{"compound": "HfNbIr6", "space_group": "Fm-3m", "method": "r2SCAN meta-GGA", "formation energy per atom [eV atom⁻¹]": -0.80}
{"compound": "LiVSe₂", "space_group": "R3m", "method": "HSE06 hybrid DFT", "formation energy per atom [eV atom⁻¹]": -1.03}
{"compound": "Na2Mg2AsP", "space_group": "P-4m2", "method": "vdW-DF-C09", "remark": "doubtful: it includes the strain energy of another functional's geometry", "formation energy per atom [eV atom⁻¹]": -0.57}
{"compound": "TiRu₄NiAl₂", "space_group": "R3̄m", "method": "OFR2", "remark": "doubtful: it includes the strain energy of another functional's geometry", "formation energy per atom [eV atom⁻¹]": -0.51}
{"compound": "Ta₄Mo", "space_group": "I4/m", "method": "PET-OMat-S (machine-learned potential)", "formation energy per atom [eV atom⁻¹]": -0.09}
{"compound": "SnSiGe₂", "space_group": "Amm2", "method": "r2SCAN meta-GGA", "formation energy per atom [eV atom⁻¹]": 0.07}
{"compound": "Ba₂MnTeO₆", "space_group": "P4/mmm", "method": "r²SCAN+rVV10", "formation energy per atom [eV atom⁻¹]": -2.32}
{"compound": "Mg₂Fe₃Ge", "space_group": "R3̄m", "method": "DFT (PBEsol)", "formation energy per atom [eV atom⁻¹]": -0.08}
{"compound": "C16H4Cl4As4", "space_group": "P-1", "method": "r²SCAN+D3(BJ)", "formation energy per atom [eV atom⁻¹]": 0.21}
{"compound": "TaWRh₄Ni₂", "space_group": "C2", "method": "r2SCAN meta-GGA", "formation energy per atom [eV atom⁻¹]": -0.36}
{"compound": "Sm₃Cr₄Ge₄", "space_group": "Immm", "method": "DFT (PBE)", "formation energy per atom [eV atom⁻¹]": -0.27}
{"compound": "KRbCd2Ir2Cl12", "space_group": "C2", "method": "DFT (PBEsol)", "formation energy per atom [eV atom⁻¹]": -1.08}
{"compound": "TaMo3S8", "space_group": "Imm2", "method": "HSE06+D3(BJ)", "remark": "doubtful: it includes the strain energy of another functional's geometry", "formation energy per atom [eV atom⁻¹]": -1.10}
{"compound": "Y₄LaIn₃O₁₂", "space_group": "P1̄", "method": "SCAN", "remark": "doubtful: it includes the strain energy of another functional's geometry", "formation energy per atom [eV atom⁻¹]": -3.07}
{"compound": "Zr₄AlIn", "space_group": "Cm", "method": "DFT (PBEsol)", "formation energy per atom [eV atom⁻¹]": -0.34}
{"compound": "La2OSeF2", "space_group": "R-3m", "method": "DFT (PBEsol)", "formation energy per atom [eV atom⁻¹]": -3.48}
{"compound": "Lu₅BiSe₄", "space_group": "Immm", "method": "HSE06 hybrid DFT", "formation energy per atom [eV atom⁻¹]": -1.54}
{"compound": "PdNi3Ge2", "space_group": "P3m1", "method": "PET-OMat-S (machine-learned potential)", "formation energy per atom [eV atom⁻¹]": -0.28}
{"compound": "ScP", "space_group": "Pm3̄m", "method": "mBEEF", "formation energy per atom [eV atom⁻¹]": -0.97, "observed": "ScP (Fm-3m): formation enthalpy -343 kJ/mol (298 K, Knudsen effusion at 1767-2209 K)"}
{"compound": "Ba₃CaO₄", "space_group": "Cmmm", "method": "DFT (PBEsol)", "remark": "doubtful: two programs disagree under PBEsol", "formation energy per atom [eV atom⁻¹]": -2.67}
{"compound": "Ag₂ScAlO₄", "space_group": "P2/m", "method": "HSE06 hybrid DFT", "formation energy per atom [eV atom⁻¹]": -2.17}
{"compound": "CdAl₂O₄", "space_group": "Imma", "method": "HSE06 hybrid DFT", "formation energy per atom [eV atom⁻¹]": -2.35, "observed": "CdAl2O4 (phase not stated): formation enthalpy -458.8 kcal/mol (298 K)"}
{"compound": "CrBiS2", "space_group": "C2/m", "method": "r²SCAN+rVV10", "remark": "doubtful: it includes the strain energy of another functional's geometry", "formation energy per atom [eV atom⁻¹]": -0.83}
{"compound": "Ca₂Cu₂BiSb", "space_group": "P4̄m2", "method": "DFT-LDA", "formation energy per atom [eV atom⁻¹]": -0.57}